Au3In in P63/mmc
functional: r2SCAN
formation energy: -0.1 eV per atom

Al₂TeS₂ in #160
functional: HSEsol
calculated band gap: 2.2 eV

Al₃Cu₃Ta₄Si₂ in #6
functional: PBE
net magnetic moment: 0.0 μB per atom

B33 NiZr(010) slab in #63, spin-unpolarized
functional: r2SCAN
surface energy: 1.6 J/m²

MoCrFe₂O₆ in #146
functional: r²SCAN+U
largest atomic moment: 3.89 μB
magnetisation: 0.44 T
lead of parallel spins over the best other order: -193.7 meV per magnetic atom

Ni₂Sr₃O₆ in #167
functional: HSE06
calculated least direct gap: 3.03 eV
density: 5.68 g/cm³

Ga₃PTe₃ in #8
functional: HSEsol
calculated least direct gap: 0.43 eV
calculated band gap with spin-orbit coupling: 0.34 eV
density: 5.50 g/cm³
energy above competing phases: 40 meV/atom

Cs₂GeTe₃ in #12
functional: r²SCAN+rVV10
volume: 46 Å³ per atom

FeSbO₃ in #160
functional: r²SCAN+U
volume: 13 Å³ per atom

LiNaSi in #129
functional: PBE
volume: 22 Å³ per atom

2H-ZnS
functional: derived from G0W0 with the Wannier-Mott model (from r²SCAN)
calculated mismatch between the optical gap and 2.5 eV: 1.19 eV

K3NaS2 in Ibam
functional: r2SCAN
formation energy: -1.2 eV per atom

K₂CsP in #186
functional: r²SCAN+rVV10
density: 2.67 g/cm³
energy above competing phases: 21 meV/atom
cohesive energy: 1.88 eV/atom

CuBa₂O₂Cl in #166
functional: HSE06
calculated least direct gap: 3.89 eV

GaNaSiS₄ in #82
functional: HSEsol
calculated band gap: 4.8 eV

CdRbAs in #187
functional: HSEsol
calculated least direct gap: 0.43 eV
density: 4.78 g/cm³
energy above competing phases: 39 meV/atom

AgTlF₆ in #148
functional: r2SCAN
volume: 14 Å³ per atom

FeV₄B₂P in #140
functional: r2SCAN
net magnetic moment: 0.0 μB per atom

Rh₃Ni₃ScB₃ in #186
functional: r2SCAN
net magnetic moment: 0.0 μB per atom

Ni₂ZrLiH₆ in #123
functional: PBEsol
density: 5.11 g/cm³
states at Fermi level: 0.21 per eV per atom

AlGaNi₂ in #225
functional: the RPA on formation and cohesion (on PBEsol's orbitals)
formation energy by the RPA: -0.49 eV per atom

SnMnO₂ in #9
functional: r²SCAN+U
largest atomic moment: 3.96 μB
magnetisation: 0.00 T
lead of parallel spins over the best other order: -55 meV per magnetic atom

Ti₂MnZnO₆ in #146
functional: PBEsol+DMFT at 600 K, paramagnetic
largest instantaneous local moment along one axis by DMFT: 4.81 μB
paramagnet's largest lasting local moment along one axis by DMFT: 4.8 μB
gap of the paramagnet by DMFT: 2.7 eV

AlLiSi₃O₈ in #5
functional: r2SCAN
volume: 14 Å³ per atom

AsSeS in #24
functional: r2SCAN
net magnetic moment: 0.0 μB per atom

WNa₃KO₅ in #12
functional: r²SCAN+rVV10
net magnetic moment: 0.0 μB per atom

GaF₃ in #167
functional: r²SCAN+U
volume: 12 Å³ per atom
expt.: volume 11.77 Å³/atom (293 K, diffraction)

Zn₄Te₃S in #121
functional: r²SCAN+rVV10
formation energy: -0.6 eV per atom

Co₂SrAs₂ in #139
functional: r2SCAN
bulk modulus: 74 GPa

Li₃Al₂H₁₂B in #5
functional: r2SCAN
formation energy: -0.2 eV per atom

Mn2Be4C3 in P-3m1
functional: r²SCAN+rVV10
volume: 8 Å³ per atom

PdMn₂LiN in #123
functional: r2SCAN
spin polarisation of a current along its best direction: 0.0 %
largest altermagnetic splitting: 0.00 eV
mean altermagnetic splitting: 0.000 eV
lead of the best altermagnetic order over the best other: -78.8 meV per magnetic atom